Computed values

Task: estimate the DFT (LDA) result for an isolated sheet of TiVTe4 (#10) (1L).
Answer: work function Φ 4.87 eV

Task: estimate the DFT (LDA) result for a slab cut parallel to the (001) plane of wolfram (around 14 angstroms thick, outermost tungsten swapped out for titanium).
Answer: work function Φ 3.71 eV

Q: What does DFT-PBEsol give for the half-Heusler TaFeSb(110) surface (8.3 Å thick)?
A: The work function Φ is 4.32 eV.

Q: What does DFT-r2SCAN give for the hcp nickel(10-10) surface (12.9 Å thick)?
A: The work function Φ is 4.75 eV.
As measured, Ni (Fm-3m) has a work function of 5.03 eV (polycrystal, thermionic).

Q: What does DFT-PBE give for the B31 nickel monosilicide(100) surface (10.4 Å thick)?
A: The work function Φ is 4.84 eV.
Experimentally, NiSi (Pnma) has a work function of 4.82 eV.

Q: What does DFT-r2SCAN give for a slab cut parallel to the (10-11) plane of zirconium (ca. 10 Å thick)?
A: The work function Φ is 3.81 eV.

Q: What does DFT-PBEsol give for a slab cut parallel to the (110) plane of BeOs2Si (film thickness ~8 Å, plane indexed on the ordered lattice, Cd replacing the outermost Be atoms)?
A: The work function Φ is 4.47 eV.

Task: estimate the DFT-PBEsol result for the (11-20) surface of AuCuSn2 (P-6m2) (6.3 Å film).
Answer: work function Φ 4.34 eV

Task: estimate the DFT-r2SCAN result for the TaNbCN(100) surface (#25) (7.8 Å thick).
Answer: work function Φ 3.73 eV

Q: What does DFT (LDA) give for the orthorhombic TiNiSi(001) surface (7.0 Å thick)?
A: The work function Φ is 3.85 eV.

Q: What does DFT (LDA) give for a (110) film of AuPt (about 8 Å thick)?
A: The work function Φ is 5.81 eV.

Q: What does DFT (LDA) give for the (10-10) surface plane of breithauptite (nickel monoantimonide) (13.6 Å thick)?
A: The work function Φ is 4.69 eV.

Task: estimate the DFT (LDA) result for an isolated sheet of titanium(III) oxybromide (#59) (2 monolayers).
Answer: work function Φ 5.14 eV

Q: What does DFT-PBE give for the K2PbPCl(100) surface (#65) (6.5 Å thick)?
A: The work function Φ is 2.69 eV.

Task: estimate the DFT-PBE result for the VAl(110) surface (#123) (7.6 Å thick).
Answer: work function Φ 4.24 eV

Q: What does DFT-PBEsol give for the B27 iron monoboride(001) surface (6.0 Å thick)?
A: The work function Φ is 4.63 eV.
When FeB (Pnma) is measured, the work function is 3.6 eV.

Task: estimate the DFT-PBE result for the zirconium cobalt trihydride(100) surface (#63) (3.5 Å thick).
Answer: work function Φ 3.59 eV

Q: What does DFT-PBE give for the RhCo(11-20) surface (#166) (7.9 Å thick)?
A: The work function Φ is 4.38 eV.

Task: estimate the DFT-PBEsol result for the Pt3Pd2(10-11) surface (#166) (9.5 Å thick).
Answer: work function Φ 5.38 eV

Task: estimate the DFT-PBEsol result for the Ag2NiSn(100) surface (#129) (6.3 Å thick).
Answer: work function Φ 4.56 eV

Q: What does DFT (LDA) give for an isolated sheet of NbSn2Se6 (#12) (2 monolayers)?
A: The work function Φ is 5.67 eV.

Q: What does DFT (LDA) give for the alpha-tungsten monoboride(110) surface (6.6 Å thick)?
A: The work function Φ is 4.93 eV.

Q: What does optB88-vdW give for the Fe2PtNi(110) surface (#47) (8.5 Å thick)?
A: The work function Φ is 4.94 eV.

Task: estimate the DFT (LDA) result for the (100) surface of NaFeAs (P4/nmm) (5.8 Å film) (remark: doubtful).
Answer: work function Φ 3.22 eV
As measured, NaFeAs (P4/nmm) has a work function of 2.45 eV (on the (001) face, by laser photoemission, on a cleaved crystal).

Task: estimate the DFT-PBE result for In replacing W in a sheet of tungsten(IV) telluride (In doping level: 14.3%).
Answer: work function Φ 4.68 eV

Task: estimate the DFT-PBE result for the Co3Cu3Al2(10-10) surface (#166) (5.8 Å thick).
Answer: work function Φ 4.18 eV

Task: estimate the DFT (LDA) result for the (001) surface of ZrSi2 (Cmcm) (5.5 Å film).
Answer: work function Φ 4.53 eV
As measured, ZrSi2 (Cmcm) has a work function of 3.95 eV.

Task: estimate the PBE+D2 result for Sn replacing Sb (next to 6 Te) in a sheet of GeSb2SeTe3 (Sn doping level: 25%) (remark: doubtful).
Answer: work function Φ 4.54 eV

Task: estimate the DFT-PBEsol result for the orthorhombic nickel monogermanide(010) surface (#62) (7.0 Å thick).
Answer: work function Φ 4.63 eV

Task: estimate the PBE+rVV10L result for the (010) surface of WMo (Cmmm) (6.7 Å film).
Answer: work function Φ 4.90 eV

Q: What does PBE+rVV10L give for the rock-salt scandium(III) nitride(001) surface (8.9 Å thick)?
A: The work function Φ is 3.55 eV.

Q: What does DFT (LDA) give for the B20 cobalt monogermanide(001) surface (#198) (9.3 Å thick)?
A: The work function Φ is 4.50 eV.